DFT results

We ran DFT-r2SCAN on a (1 1 0)-oriented Y₂AuZn surface [No. 225] (7.5-Å-thick slab) and found that its mean distance to the closest neighbouring atom is 3.016 Å, its z_max − z_min of the slab's atomic positions is 5.265 Å and its min. internuclear distance is 2.875 Å. We ran PBEsol+DMFT on NaMoF6 [Fm-3m] and found that its maximum dynamically screened moment of a d shell in the paramagnetic state is 0.900 Bohr magnetons and its highest instantaneous on-site magnetic moment of the d electrons is 1.480 Bohr magnetons. When a neutral As vacancy in NaScAs2O7 [C2] (33-atom cell) is calculated with DFT-HSE06, the calculated largest energy gap near the Fermi level is 2.818 eV, the calculated highest occupied to lowest unoccupied eigenvalue gap is 2.818 eV, the total spin magnetic moment of the cell is 1 Bohr magnetons and the largest single-site spin moment (m_max) is 0.378 Bohr magnetons. When a (1 0 0)-oriented LaAuO₃ surface [No. 11] (11.4-Å-thick slab) is calculated with DFT-r2SCAN, the ionization energy is 4.39 eV. When the Ga_{Al} defect in a sheet of AlAsSiS (1 in every 12 substituted) is calculated with DFT-r2SCAN (remark: doubtful), the ionization energy is 6.03 eV. When delafossite LaCuO2 [R-3m] is calculated with evGW0@PBEsol, the median energy of optical excitations is 8.009 eV. We ran vdW-DF3-opt2 on TiNbWAl [No. 216] and found that its density of states within about 0.2 eV of the Fermi energy is 0.345 states/eV per atom and its average vF is 1.933 10⁵ m/s. When elemental sulfur [No. 15] is calculated with SevenNet-0+D3(BJ) (machine-learned potential), the average volume per atom is 26.2 Å³ per atom. Experimentally, it has a volume of 24.55 Å³/atom (163 K, diffraction). When the Au_{Zn} defect in Pt₉CuZn₂ [No. 123] (25% Au-doped) is calculated with vdW-DF2, the density of states within about 0.4 eV of the Fermi energy is 0.828 states/eV per atom. We ran DFT-HSE06 on Se substituting for Cu in SrCu2O2 [Fddd] (1 in 12) (remark: doubtful: it includes the strain energy of another functional's geometry) and found that its energy of substitution is 1.38 eV. We ran DFT-r2SCAN on the Au_{Pd} defect in Zr₂PtPdAl₂ [No. 187] (1 in every 6 substituted) and found that its cell length a is 4.519 Å, its length of lattice vector c is 5.881 Å, its average of the 11 shortest interatomic distances from the doping site is 2.905 Å and its per-atom volume change ΔV/V0 is 0.641 %. When Sc₂CuAgO₄ [No. 12] is calculated with DFT (LDA) (remark: doubtful: it includes the strain energy of another functional's geometry), the formation energy per atom is -2.69 eV atom⁻¹. We ran v2-sregTM on a (0001)-oriented Fe₄Co₃ surface [No. 166] (5.7-Å-thick slab) and found that its work function φ is 4.13 eV. When the (110) surface of Fe5Co4 [I4/mmm] (17.8 Å film) is calculated with DFT-PBEsol, the net magnetic moment μ is 2.23 Bohr magnetons per atom. When a neutral Os interstitial in BaOsCoO6 [P312] (27-atom cell) is calculated with r2SCAN+rVV10, the total spin magnetic moment of the cell is 3 Bohr magnetons and the largest single-site spin moment (m_max) is 1.272 Bohr magnetons. We ran DFT-HSE06 on La4PdPSeS [P2/m] and found that its density of states within about 0.4 eV of the Fermi energy is 0.470 states/eV per atom, its polycrystalline shear modulus in the Voigt-Reuss-Hill approximation is 34.55 GPa, its Hill-averaged Young's modulus is 89.48 GPa, its Γ-point frequency of the computational cell's topmost phonon branch is 270.5 cm-1, its enthalpy of mixing ΔH_mix from the P2/m end members La₄PdPS₂ and La₄PdPSe₂ is -0.016 meV atom⁻¹ and its νH is 0.295. When the Si_{As} defect (site 3 of 3) in ScAs₃S₆ [No. 11] (1 in every 12 substituted) is calculated with B1WC, the calculated highest occupied to lowest unoccupied eigenvalue gap is 0.698 eV, the total spin magnetic moment of the cell is 1 Bohr magnetons and the largest single-site spin moment (m_max) is 0.187 Bohr magnetons. When the Bi_{Ge} defect in hexagonal-diamond germanium (1 in every 48 substituted) is calculated with MS-B86bl (remark: doubtful: it includes the strain energy of another functional's geometry), the energy of substitution is 1.13 eV. When a sheet of VTe2H [R3m] (2 layers) is calculated with HSE06+D3, the electron affinity (EA) is 3.80 eV. We ran DFT-HSE06 on the neutral v_{Hf} defect in HfCo₅ [No. 216] (24-atom host supercell, Co-rich regime) (remark: doubtful: it includes the strain energy of another functional's geometry) and found that its defect formation energy is 0.89 eV. We ran MACE-MPA-0 (machine-learned potential) on NaScAsPO₇ [No. 1] and found that its isotropic aggregate VS is 3.752 km/s and its ΘD (elastic) is 531.7 K. When the Au_{Al} defect in α-aluminum(III) oxide [No. 167] (1 in every 16 substituted) is calculated with DD-RSH-CAM (remark: doubtful), the calculated largest energy gap near the Fermi level is 5.031 eV. In experiments on undoped Al2O3 (corundum (alpha), R-3c), the optical gap is 8.8 eV (300 K, optical spectroscopy). We ran r2SCAN+SOC on the (100) surface of MgLaRhSi2 [I-4m2] (4.1 Å film) and found that its density of states within about 0.2 eV of the Fermi energy is 0.626 states/eV per atom. When the Al_{Si} defect in CuInSiSe₄ [No. 82] (1 in every 5 substituted) is calculated with DFT-r2SCAN, the cell length a is 5.817 Å, the length of lattice vector c is 10.45 Å, the average of the 4 shortest interatomic distances from the doping site is 2.392 Å and the per-atom volume change ΔV/V0 is 0.237 %. We ran PET-OMat-S (machine-learned potential) on Cl substituting for Se (next to 1 Ir and 2 Sn) in IrSnSe4 [C2/m] (1 in 24) (remark: doubtful: it includes the strain energy of another functional's geometry) and found that its energy of substitution is -1.32 eV. We ran DFT (LDA) on a (112̄0)-oriented wurtzite gallium monophosphide surface [No. 186] (7.7-Å-thick slab) and found that its electron affinity (EA) is 3.89 eV. In experiments on GaP (cubic, F-43m), the electron affinity is 3.8 eV. We ran SevenNet-l3i5 (machine-learned potential) on V₂Cr₃MoMn₆ [No. 107] and found that its formation energy per atom is -0.17 eV atom⁻¹. We ran DFT-HSE06 on the Cu_{Mg} defect in inverse spinel magnesium indate [No. 74] (1 in every 4 substituted) and found that its total spin magnetic moment of the cell is 1 Bohr magnetons and its largest single-site spin moment (m_max) is 0.798 Bohr magnetons. We ran DFT-HSE06 on the Re_{V} defect in A15 V₃Sn (1 in every 24 substituted) and found that its energy of substitution is -0.43 eV. We ran DFT-PBEsol on the neutral Ag_{Co} defect in CoAgCu₃ [No. 107] (25-site supercell, all Δμ = 0 relative to the elemental phases) and found that its defect formation energy is 0.07 eV. We ran DFT (LDA) on a (0 0 1)-oriented neptunium mononitride surface [No. 225] (9.6-Å-thick slab) and found that its work function φ is 2.89 eV. We ran DFT-r2SCAN on VPt₂SSe₅ [No. 8] (remark: doubtful: it includes the strain energy of another functional's geometry) and found that its formation energy per atom is -0.56 eV atom⁻¹.